Computed values

Compound  Symmetry  Case  Functional  Remark  Result  experimental value
Tl3OAt  P63/mmc  -  PET-MAD-S 1.6 (machine-learned potential)  -  elastic constant C44 10.31 GPa; Poisson's ratio νH in the Hill approximation 0.233; longitudinal sound speed in the polycrystalline material 1.909 km/s; transverse wave speed cT in a polycrystalline solid 1.126 km/s; Debye temperature ΘD from the average sound velocity 117.8 K  -
Sn2Si6C7Ge  Cm  neutral Sn vacancy (site 2 of 2), 32-atom cell, from the pure elements  PET-OMAD-S (machine-learned potential)  -  ΔEf 4.29 eV  -
post-perovskite MgGeO3  Cmcm  Sr substituting for Mg, 1 in 6  DFT-HSE06  -  calculated widest gap in the density of states around EF 4.481 eV; calculated energy of the lowest unoccupied state relative to the highest occupied state 4.481 eV  undoped MgGeO3 (Pbca): optical gap = 5.68 eV (polycrystal, 295 K, diffuse reflectance)
NbB3  C2/c  Ta_Nb, 25% Ta-doped  SCAN  -  density of states within about 0.4 eV of the Fermi energy 0.229 states/eV per atom  -
BiSb5Se2Te7  P3m1  As_Se (3-fold site), 1-in-6 replacement  rVV10  -  calculated energy of the lowest unoccupied state relative to the highest occupied state 0.000 eV  -
Sc4RuCu2Ga  R-3m  (10-10) surface, 6.6 Å film  BEEF-vdW  -  workfunction 3.64 eV  -
Co2Ag3Al3  Cm  (010) surface, 7.2 Å film  HSE03  doubtful: it includes the strain energy of another functional's geometry  surface formation energy 1.31 J/m^2  -
GaSe2  P-1  two-dimensional structure, 2L  DFT (LDA)  -  hole effective mass mh* harmonically averaged over directions 1.097 m_e  -
InGaTe  -  (11-20)-oriented film, ≈8 Å thick, In → Sc substitution at the outermost In sites  HSE12  doubtful  workfunction 4.77 eV  -
GaAl5Sb6  R3  neutral V_Al (site 1 of 3), 48-atom supercell  DFT-HSE06  doubtful: the k-mesh, or the interpolation on it, may be too coarse  calculated widest gap in the density of states around EF 0.999 eV  -
Ag2CoAlF7 weberite  -  neutral V_F (next to 1 Al), 44-atom cell, μi = μi(pure element)  DFT-PBEsol  doubtful: the cell isn't fully relaxed  ΔEf 3.28 eV  -
Ta2NbMo5  I4/mmm  Sc_Nb, 1-in-4 replacement  DFT-r2SCAN  -  density of states within about 0.4 eV of the Fermi energy 0.646 states/eV per atom  -